Task: estimate the LAK result for w-BN (under biaxial strain of +2% in the (101̄0) plane) (remark: without LO-TO splitting).
Answer: highest zone-center phonon 1121 cm⁻¹
Measurements on unstrained BN (hexagonal, P63/mmc) find a highest zone-centre phonon of 1370 cm⁻¹ (Lorentz oscillator parameters from literature infrared data).

Q: What does PET-OMat-S (machine-learned potential) give for AlFeLa₂O₆ (P4/mmm, #123) (remark: without LO-TO splitting)?
A: The highest zone-center phonon is 680 cm⁻¹.